Computed values

A v(P) (q = 0) center (site 1 of 2) in monoclinic Au2 K3 P2 Rb1 (space group Pm) (periodic cell with 32 atoms) was studied in HSE, where its calculated largest Eg near the Fermi energy equals 1.077 eV, its calculated ε(lowest unoccupied) − ε(highest occupied) equals 0.070 eV, its net spin magnetic moment per cell equals 1 Bohr magnetons and its max. atomic spin moment ms equals 0.041 Bohr magnetons.

Within PBEsol0, a Rh(Zr) center in zircon (ZrSiO4) (substitution level 1/6) (remark: doubtful: the moment doesn't fit the electron count, so bands are partly filled on this k-mesh) is found to have a calculated largest Eg near the Fermi energy of 1.767 eV, a calculated ε(lowest unoccupied) − ε(highest occupied) of 0.000 eV, a net spin magnetic moment per cell of 3.5 Bohr magnetons and a max. atomic spin moment ms of 2.097 Bohr magnetons. Experimentally, undoped ZrSiO4 (I41/amd) has a band gap of 7.1 eV (estimate from synchrotron-excited luminescence spectra).

Within HSE, a neutral Cu interstitial in KB2SbO6 (space group R-3) (40-atom cell) is found to have a calculated largest Eg near the Fermi energy of 3.658 eV and a calculated ε(lowest unoccupied) − ε(highest occupied) of 0.000 eV.

Ge substituting for As (next to 4 Al) in GaAl2As3 (space group P63mc) (1 in 24) was studied in mBEEF (remark: doubtful: the moment doesn't fit the electron count, so bands are partly filled on this k-mesh), where its calculated largest Eg near the Fermi energy equals 1.149 eV and its calculated ε(lowest unoccupied) − ε(highest occupied) equals 0.000 eV.

cubic GaAs was studied in optB86b-vdW, where its calculated largest Eg near the Fermi energy equals 0.386 eV and its calculated ε(lowest unoccupied) − ε(highest occupied) equals 0.386 eV. When it is measured, the band gap is 1.42 eV (sphalerite, 298 K).

A neutral Sn vacancy in BeZnSn2As4 (space group I-42m) (32-atom cell) was studied in HSE, where its calculated largest Eg near the Fermi energy equals 0.277 eV and its calculated ε(lowest unoccupied) − ε(highest occupied) equals 0.000 eV.

Within HSE, monoclinic Cd1 S5 Se1 Zn5 (space group Cm) is found to have a calculated largest Eg near the Fermi energy of 2.487 eV and a calculated ε(lowest unoccupied) − ε(highest occupied) of 2.487 eV.

MgLa3AlS7 (space group P63) was studied in HSE, where its calculated largest Eg near the Fermi energy equals 3.361 eV and its calculated ε(lowest unoccupied) − ε(highest occupied) equals 3.361 eV.

Within M06-HF, a Se(i) (q = 0) center in triclinic Ga1 In7 S4 Se4 (space group P1) (periodic cell with 32 atoms) is found to have a calculated largest Eg near the Fermi energy of 5.760 eV and a calculated ε(lowest unoccupied) − ε(highest occupied) of 5.760 eV.

kyanite (Al2SiO5) was studied in DSH, where its calculated largest Eg near the Fermi energy equals 9.843 eV and its calculated ε(lowest unoccupied) − ε(highest occupied) equals 9.843 eV. In experiments on Al2SiO5 (P-1), the band gap is 9.4 eV (kyanite, 300 K, normal-incidence specular reflectance).

Within DFT-LDA, a Ga(Al) center (site 2 of 4) in trigonal Al4 As5 In2 Sb1 (space group P3m1) (substitution level 1/16) is found to have a calculated largest Eg near the Fermi energy of 0.202 eV and a calculated ε(lowest unoccupied) − ε(highest occupied) of 0.202 eV.

Cl substituting for O (site 2 of 3) in K6Fe2O5 (space group Cm) (1 in 10) was studied in r2SCAN0, where its calculated largest Eg near the Fermi energy equals 2.918 eV, its calculated ε(lowest unoccupied) − ε(highest occupied) equals 2.918 eV, its net spin magnetic moment per cell equals 1 Bohr magnetons and its max. atomic spin moment ms equals 3.499 Bohr magnetons.

A Ti(Lu) center in monoclinic Lu1 O2 (space group C2/m) (substitution level 1/8) was studied in SCAN+rVV10, where its calculated largest Eg near the Fermi energy equals 0.824 eV and its calculated ε(lowest unoccupied) − ε(highest occupied) equals 0.000 eV.

Mg substituting for Ga (site 1 of 2) in In3GaO6 (space group R-3) (1 in 4) was studied in HSE, where its calculated largest Eg near the Fermi energy equals 2.896 eV, its calculated ε(lowest unoccupied) − ε(highest occupied) equals 0.000 eV, its net spin magnetic moment per cell equals 1 Bohr magnetons and its max. atomic spin moment ms equals 0.075 Bohr magnetons.

Within GW (G₀W₀@HSE06), a P(S) center in monoclinic F5 K1 N2 O2 S1 (space group P21/m) (substitution level 1/4) (remark: doubtful) is found to have a calculated largest Eg near the Fermi energy of 4.547 eV.

monoclinic Al1 Ga4 In3 Sb8 (space group Pm) was studied in HSE, where its calculated largest Eg near the Fermi energy equals 0.461 eV and its calculated ε(lowest unoccupied) − ε(highest occupied) equals 0.461 eV.

A Si(As) center in tetragonal As1 Cs2 P1 Sr2 (space group P4mm) (25% Si substitution) was studied in LC-ωPBE, where its calculated largest Eg near the Fermi energy equals 5.568 eV, its calculated ε(lowest unoccupied) − ε(highest occupied) equals 5.568 eV and its net spin magnetic moment per cell equals 1 Bohr magnetons.

Within RS-DDH, a Zn(Tl) center (site 1 of 2) in monoclinic K1 Na1 O2 Tl2 (space group Cm) (substitution level 1/12) is found to have a calculated largest Eg near the Fermi energy of 1.514 eV, a net spin magnetic moment per cell of 1 Bohr magnetons and a max. atomic spin moment ms of 0.021 Bohr magnetons.

Within HSEsol, monoclinic As2 Li1 O7 Sc1 (space group C2) is found to have a calculated largest Eg near the Fermi energy of 6.050 eV and a calculated ε(lowest unoccupied) − ε(highest occupied) of 6.050 eV.

In substituting for Sn (site 2 of 2) in SrCa3Sn4O12 (space group Pm) (1 in 8) was studied in DD-r2SCANH, where its calculated largest Eg near the Fermi energy equals 3.667 eV, its calculated ε(lowest unoccupied) − ε(highest occupied) equals 1.167 eV, its net spin magnetic moment per cell equals 1 Bohr magnetons and its max. atomic spin moment ms equals 0.540 Bohr magnetons.

An I(Se) center in monoclinic Cd2 S3 Se1 Zn2 (space group P2) (substitution level 1/4) was studied in HSE, where its calculated largest Eg near the Fermi energy equals 2.127 eV and its calculated ε(lowest unoccupied) − ε(highest occupied) equals 0.000 eV.

Within HSE, a P(N) center in monoclinic Ag1 Br1 H3 N1 (space group P21/m) (substitution level 1/12) is found to have a calculated largest Eg near the Fermi energy of 3.636 eV and a calculated ε(lowest unoccupied) − ε(highest occupied) of 3.636 eV.

A neutral O vacancy in MgNiO3 (space group R-3) (40-atom cell) was studied in HSE, where its calculated largest Eg near the Fermi energy equals 2.308 eV, its calculated ε(lowest unoccupied) − ε(highest occupied) equals 2.308 eV, its net spin magnetic moment per cell equals 2 Bohr magnetons and its max. atomic spin moment ms equals 0.820 Bohr magnetons.

Within PBEsol+U, a Pt(V) center in orthorhombic O8 V2 Zn3 (space group Cmce) (substitution level 1/4) (remark: doubtful) is found to have a calculated largest Eg near the Fermi energy of 1.036 eV. Experiment gives undoped O8 V2 Zn3 (Cmce) a band gap of 2.96 eV (powder, UV-vis absorption edge with integrating sphere).